Computed values

At the Tersoff (force field) level, SC16 GaAs in Pa-3 (-1.5% biaxial strain in the (111) plane) shows an energy difference ΔE with respect to the unstrained lattice of -22.45 meV per atom and a half-trace of the in-plane stress tensor (compression negative) of -1.079 GPa.
According to PW91, TaNbC2 in P-6m2 (-2.4% biaxial strain in the (0001) plane, other dimensions held) has a density of electronic states g(E) within roughly 0.2 eV on either side of the Fermi level of 0.771 states/eV per atom, an avg. Fermi velocity v_F of 3.563 10⁵ m/s, an energy difference ΔE with respect to the unstrained lattice of 29.77 meV per atom and a half-trace of the in-plane stress tensor (compression negative) of -17.40 GPa.
According to GW (G₀W₀@PBEsol), ordered GaP0.5As0.5 in P-4m2 (+2.25% shear, axes [110] and [001]) has a calculated minimum direct band gap of 1.417 eV. Measurements on GaP0.5As0.5 (alloy, F-43m) find a smallest direct gap of 2.04 eV (polycrystal, 1e+17 carriers per cm³, 300 K, electroreflectance).
At the rSCAN level, β-SiC shows a volume per atom of 10 Å³ per atom. In experiments on it, the volume is 10.35 Å³/atom (diffraction).
At the PBE+D3 level, a free-standing 2D crystal of GaSe shows a min. optical phonon freq. at Γ (imag. as negative) of 54.72 cm^-1.
At the r²SCAN level, Zr3TaC4 in Pm-3m shows a calculated energy gap of 0.0 eV.
At the GGA-PBEsol level, Os in P63/mmc (-1% uniaxial strain along [11-20]) shows a c of 4.320 angstrom, a ρ of 22.83 g/cm^3, an avg. NN distance r_NN of 2.669 angstrom, a shortest Os–neighbor distance in the first coordination shell of 2.669 angstrom, a maximum first-shell bond length around osmium of 2.728 angstrom and an average lateral strain of 0.237 %. In the lab, unstrained Os (P63/mmc) shows a density of 22570 kg/m³ (at STP). In the lab, unstrained Os (hexagonal, P63/mmc) shows a = 2.74, c = 4.33 Å.
According to r²SCAN, Ba3HfPb2O9 in P4/mmm (remark: doubtful) has a density of electronic states g(E) within roughly 0.4 eV on either side of the Fermi level of 0.032 states/eV per atom.